DFT results

With GFN1-xTB (tight binding), we obtain for orthorhombic GeSi3C4 in Pmm2 (at 1 GPa) a mean atomic volume of 12.0 Å^3/atom.

With GGA-PBE, we obtain for monoclinic Sc2YN3 in C2/m a mean atomic volume of 12.6 Å^3/atom.

Calculations on monoclinic Mo4S7Se in Cm (+1% uniaxial strain along [010]) with PBE+D3(BJ) yield a mean atomic volume of 17.7 Å^3/atom.

Calculations on tetragonal Ca3Sn2Te7 in I4/mmm (at 2 GPa) with GGA-PBEsol yield a mean atomic volume of 31.6 Å^3/atom.

With vdW-DF, we obtain for orthorhombic Y2FeCo3B4 in C222 (+3.6% uniaxial strain along [001]) a mean atomic volume of 12.7 Å^3/atom.

Calculations on tetragonal K4Cd2CS2 in P4/mmm (at 2 GPa) with revPBE yield a mean atomic volume of 26.8 Å^3/atom.

Calculations on hexagonal CO2 in P6_422 with SevenNet-l3i5 (machine-learned potential) yield a mean atomic volume of 8.4 Å^3/atom. Experimentally, CO2 (Pa-3) has a volume of 14.82 Å³/atom (150 K, diffraction).

With SevenNet-l3i5 (machine-learned potential), we obtain for Sc5Ga2N7 in C2/m a mean atomic volume of 11.1 Å^3/atom.